DFT results

Q: What does r2SCAN+rVV10 give for the (100) facet of tetragonal Rb2PdH4 [I4/mmm, tetragonal] (6.0 Å thick layer)?
A: The theoretical band gap is 3.25 eV.

Task: estimate the PBEsol result for a (11-20) surface slab of BaSrCuGe (ca. 9 Å thick, in the ordered crystal's own setting, outermost Ba sites occupied by Ca).
Answer: theoretical band gap 0.00 eV

Task: estimate the PBEsol result for the (100) facet of orthorhombic Co2PtNi4 [Imm2, orthorhombic] (6.3 Å thick layer).
Answer: theoretical band gap 0.00 eV

Q: What does HISS give for the (11-20) facet of rhombohedral Sc4Pt2AgZn [R-3m, rhombohedral] (7.0 Å thick layer)?
A: The theoretical band gap is 0.00 eV.

Task: estimate the DD-RSH-CAM result for cubic Cs2RbCrF6 [Fm-3m, cubic].
Answer: theoretical band gap 11.47 eV

Q: What does HISS give for tetragonal Ni7Ge2Si [I4/mmm, tetragonal]?
A: The theoretical band gap is 0.00 eV.

Task: estimate the HSE06 result for the (10-11) facet of rhombohedral Au3SnBi3 [R-3, rhombohedral] (13.6 Å thick layer).
Answer: theoretical band gap 0.00 eV

Q: What does HSE12s give for the (001) surface of CsRb4Br5 [Immm] (12.2 Å film)?
A: The theoretical band gap is 4.85 eV.

Task: estimate the PBEsol result for orthorhombic In2Ga6AsP3Sb4 [Fmm2, orthorhombic].
Answer: theoretical band gap 0.00 eV

Q: What does r2SCAN give for the (11-20) surface of BaCa2Br6 [P-31m] (14.7 Å film)?
A: The theoretical band gap is 5.08 eV.

Q: What does HSE06 give for the (010) facet of monoclinic RuBiSb [P21/c, monoclinic] (13.6 Å thick layer)?
A: The theoretical band gap is 0.36 eV.

Task: estimate the HISS result for the (100) facet of monoclinic In2S3 [P21/m, monoclinic] (12.4 Å thick layer).
Answer: theoretical band gap 2.35 eV
Experimentally, bulk In2S3 (beta, tetragonal, I41/amd) has a band gap of 2.0 eV (single crystal, optical absorption).

Q: What does HSE06 give for tetragonal Cs2PbF2Cl2 [I4/mmm, tetragonal]?
A: The theoretical band gap is 4.45 eV.

Task: estimate the HSE06 result for monoclinic Ga8AlInAs2P8 [C2, monoclinic].
Answer: theoretical band gap 2.16 eV

Q: What does r2SCAN give for the (100) facet of tetragonal BaMn2Bi2 [I4/mmm, tetragonal] (6.8 Å thick layer) (remark: not the ground state)?
A: The theoretical band gap is 0.00 eV.

Q: What does HSEsol give for the (110) facet of monoclinic FeCoSb4 [P2/m, monoclinic] (11.2 Å thick layer)?
A: The theoretical band gap is 0.00 eV.

Task: estimate the HSE06 result for monoclinic Sc2In2Al2GaN7 [Cm, monoclinic].
Answer: theoretical band gap 3.07 eV

Q: What does r2SCAN give for the (100) surface of LaYO2Te [I4mm] (6.0 Å film)?
A: The theoretical band gap is 0.00 eV.

Task: estimate the HSE12s result for the (110) facet of tetragonal Au2AgZn [P4/mmm, tetragonal] (4.2 Å thick layer).
Answer: theoretical band gap 0.00 eV

Task: estimate the PBEsol+DMFT result for the (110) facet of tetragonal FeCo5Al4 [P4/mmm, tetragonal] (4.0 Å thick layer).
Answer: theoretical band gap 0.00 eV

Task: estimate the HSE06 result for the (110) facet of tetragonal MnPd4Al5 [P4/mmm, tetragonal] (6.4 Å thick layer).
Answer: theoretical band gap 0.00 eV

Task: estimate the HSE12 result for the (001) facet of orthorhombic Y6CoCu5 [Immm, orthorhombic] (7.2 Å thick layer).
Answer: theoretical band gap 0.00 eV

Task: estimate the OFR2 result for the (100) facet of ramsdellite-type TiO2 (14.1 Å thick layer).
Answer: theoretical band gap 2.82 eV
As measured, bulk TiO2 (phase not stated) has a band gap of 3.2 eV.

Q: What does LDA give for the (010) facet of monoclinic InGaS2Se [Cm, monoclinic] (7.6 Å thick layer)?
A: The theoretical band gap is 1.75 eV.